compound; space group; case; measured; functional; remark; top zone-centre optical mode [cm^-1]
WNi2Al; Fm-3m; at 8 GPa; -; EAM (force field); without LO-TO splitting; 309
trigonal Te; No. 152; -; highest zone-centre phonon = 142 cm⁻¹ (Raman); PBE+D3(BJ); without LO-TO splitting; 127
Li2S7SrTa2; No. 139; -; -; PET-MAD-S 1.6 (machine-learned potential); without LO-TO splitting; 403
Li3Hg; Fm-3m; -; -; revPBE; without LO-TO splitting; 384
F6RbSb; No. 148; at the lattice parameters of RbAsF6; -; r2SCAN meta-GGA; without LO-TO splitting; 645
Si3Sn; No. 164; (10-10) plane strained biaxially by -0.5%; -; GFN1-xTB (tight binding); without LO-TO splitting; 462
CuRu2; No. 225; at the lattice parameters of Al2Cu; -; PET-OMat-S (machine-learned potential); without LO-TO splitting; 255
In2SSe; No. 156; P = 3 GPa; -; PBE+D3(BJ); without LO-TO splitting; 292
Ga2SeTe; No. 160; -; -; PBE+D3(BJ); without LO-TO splitting; 288
HfO4Zr; No. 115; (110) in-plane biaxial strain of +1.6%, no out-of-plane cell relaxation; -; DFT (PBEsol); without LO-TO splitting; 638
CuPt-ordered As2GaIn; No. 160; -; -; DFT (PBEsol); without LO-TO splitting; 246
SnPtS4; P3m1; -; -; MACE-MPA-0+D3(BJ) (machine-learned potential); without LO-TO splitting; 340
CaO2SeV; No. 38; -; -; CHGNet 0.3.0 (machine-learned potential); without LO-TO splitting; 492
MoSSe; -; ultrathin sheet, both in-plane lattice constants changed by +2%; -; vdW-DF-cx; without LO-TO splitting; 426
CIn2S; No. 156; -; -; DFT-LDA; without LO-TO splitting; 546
Hg2La; No. 191; -; -; r2SCAN meta-GGA; without LO-TO splitting; 118
AlAsInP; No. 156; -; -; GFN1-xTB (tight binding); without LO-TO splitting; 409
Mg2O3Zn; No. 139; +1.6% strain along the [100] axis, no transverse cell relaxation; -; rigid-ion Morse (force field); without LO-TO splitting; 646
K2BaGeO4; I-4; -; -; SevenNet-0 (machine-learned potential); without LO-TO splitting; 681
cubic CaZrO3; Pm-3m; at 1.5 GPa; -; PET-OMat-S (machine-learned potential); without LO-TO splitting; 594
B2NP; No. 160; -; -; PET-MAD-S 1.6 (machine-learned potential); without LO-TO splitting; 1007
HgTe2Zn; No. 160; -; -; DFT (PBEsol); without LO-TO splitting; 174
Mo2NbNi; No. 225; -; -; DFT (PBE); without LO-TO splitting; 224
MnO4Pb; No. 65; -; -; DFT (PBE); without LO-TO splitting; 638
InIrTh; No. 189; -; -; MACE-MPA-0 (machine-learned potential); without LO-TO splitting; 170
ClK4P; No. 166; -; -; r2SCAN meta-GGA; without LO-TO splitting; 225
ILi; No. 194; -; ILi (Fm-3m): highest zone-centre phonon = 144 cm⁻¹ (film, far-infrared transmission); DFT (PBE); without LO-TO splitting; 323
MoO6W; No. 38; -; -; CHGNet 0.3.0 (machine-learned potential); without LO-TO splitting; 869
Be3CaO4; No. 38; -; -; SevenNet-0 (machine-learned potential); without LO-TO splitting; 976
TaTi; No. 65; +1.2% uniaxial strain parallel to [100]; -; DFT (PBE); without LO-TO splitting; 174
Ge2SSe; R-3m; -; -; PET-OMat-S (machine-learned potential); without LO-TO splitting; 178
hexagonal diamond Si; P63/mmc; +0.5% biaxial strain in the (10-10) plane; unstrained Si (4-layer polytype, P63/mmc): highest zone-centre phonon = 516 cm⁻¹ (powder, Raman at room temperature); spline MEAM (force field); without LO-TO splitting; 496